r2SCAN+D3(BJ) gives zinc blende ZnS (+1.6% isotropic strain within the (001) plane) a V/N of 19.5 Å3/atom. Measurements on unstrained ZnS (F-43m) find a volume of 19.78 Å³/atom (diffraction).